First-principles data

[r²SCAN] monoclinic NiCu2SiS3Te [Cm]: mean atomic volume = 19.1 Å³/atom
[rev-vdW-DF2] tetragonal Nb2S [P4/nmm]: mean atomic volume = 17.0 Å³/atom
[HSE] cubic AgCaSb [F-43m]: mean atomic volume = 26.3 Å³/atom; vs expt.: AgCaSb (Pnma): volume = 24.75 Å³/atom (diffraction)
[GGA-PBEsol] Ag2CdGeS2Se2 [Fmm2]: mean atomic volume = 23.9 Å³/atom
[GGA-PBEsol] rhombohedral VSrF6 [R-3m], biaxially strained by -1% in the (11-20) plane: mean atomic volume = 12.5 Å³/atom
[PET-OMAD-S (machine-learned potential)] CdZn5STe4Se [Cm]: mean atomic volume = 26.4 Å³/atom
[PET-OMat-S (machine-learned potential)] tetragonal ZnAuZr2 [I4/mmm]: mean atomic volume = 19.2 Å³/atom
[BLYP] trigonal B2Al4AsSb5 [P3m1]: mean atomic volume = 26.5 Å³/atom
[OFR2] trigonal CuLaMgP2 [P3m1], biaxially strained by -0.8% in the (11-20) plane: mean atomic volume = 19.9 Å³/atom
[PET-OMAD-S (machine-learned potential)] tetragonal ordered NaIn0.5Ga0.5Se2 [I-4]: mean atomic volume = 28.0 Å³/atom
[AM05] tetragonal NiRh5 [P4/mmm], [001] axis strained uniaxially by -1%: mean atomic volume = 12.9 Å³/atom
[GGA-PBEsol] trigonal ZnBeHgTe3 [P3m1]: mean atomic volume = 28.0 Å³/atom
[rev-vdW-DF2] monoclinic Sn2ZrS4Se2 [Cm]: mean atomic volume = 24.6 Å³/atom
[HSE12s] tetragonal InCaSr2C [P4/mmm]: mean atomic volume = 30.9 Å³/atom
[GGA-PBEsol] orthorhombic ZnHOF [Pmn2_1]: mean atomic volume = 9.0 Å³/atom; vs expt.: ZnHOF (Pnma): volume = 9.38 Å³/atom (diffraction)
[rev-vdW-DF2] β-gallium(II) sulfide, [0001] axis strained uniaxially by +2.25%: mean atomic volume = 22.1 Å³/atom; vs expt.: unstrained GaS (P63/mmc): volume = 21.57 Å³/atom (diffraction)
[r²SCAN] GaSbS2 [P2/c]: mean atomic volume = 21.8 Å³/atom
[r²SCAN] TiTa2Nb3 [P4/mmm], +3% uniaxial strain along [110]: mean atomic volume = 18.0 Å³/atom
[AM05] rhombohedral Sn2AuSb [R-3m]: mean atomic volume = 25.1 Å³/atom
[r²SCAN] spinel V2MgO4 [Fd-3m], [001] axis strained uniaxially by +0.8% (remark: not the ground state): mean atomic volume = 10.6 Å³/atom; vs expt.: unstrained V2MgO4 (Fd-3m): volume = 10.66 Å³/atom (diffraction)
[LDA] orthorhombic ordered In0.6Al0.4As0.4Sb0.6 [Imm2]: mean atomic volume = 29.0 Å³/atom
[r²SCAN] tetragonal AgScMg2 [P4/mmm]: mean atomic volume = 20.6 Å³/atom
[GGA-PBEsol] Zn3CdSSe2Te [Cm]: mean atomic volume = 24.2 Å³/atom
[LDA] cubic MgRhRuTi [F-43m]: mean atomic volume = 13.9 Å³/atom
[r²SCAN] orthorhombic Ru2WNbTa2 [Cmmm], [001] axis strained uniaxially by -1.5%: mean atomic volume = 16.0 Å³/atom
[r²SCAN] alpha-Sn [Fd-3m], +4.5% biaxial strain in the (001) plane: mean atomic volume = 37.0 Å³/atom; vs expt.: unstrained Sn (Fd-3m): volume = 34.19 Å³/atom (diffraction)
[r2SCAN+rVV10] trigonal Bi6Ga5In [P3m1], at 8 GPa: mean atomic volume = 28.5 Å³/atom
[GGA-PBEsol] trigonal ZnO (zinc oxide) [P3m1]: mean atomic volume = 11.8 Å³/atom; vs expt.: ZnO (P63mc): volume = 11.90 Å³/atom (293 K, diffraction)
[PET-OMat-S+D3(BJ) (machine-learned potential)] 3R-molybdenum disulphide [R3m]: mean atomic volume = 17.5 Å³/atom; vs expt.: volume = 17.73 Å³/atom (diffraction)
[HSE] monoclinic Ga2InBN4 [Pm]: mean atomic volume = 10.8 Å³/atom
[GGA-PBEsol] tetragonal HgNiPt4 [P4/mmm]: mean atomic volume = 15.0 Å³/atom
[r²SCAN] tetragonal CuAg2Pd5 [I4/mmm]: mean atomic volume = 15.1 Å³/atom